* trirutile MgSb2O6, N substituting for O (site 1 of 2), 1/24 substitution: AM05 computed largest energy gap near the Fermi level 0.759 eV, computed energy gap between occupied and unoccupied states 0.759 eV [measured: undoped MgSb2O6 (P42/mnm): optical gap = 4.05 eV (the middle of three measurements from 3.86 to 4.3 eV, at an unstated temperature)]
* Ga2NbSbO8 (Cm), Si substituting for Ga (site 2 of 2), 1/8 substitution: r2SCAN computed largest energy gap near the Fermi level 2.391 eV, computed energy gap between occupied and unoccupied states 0.000 eV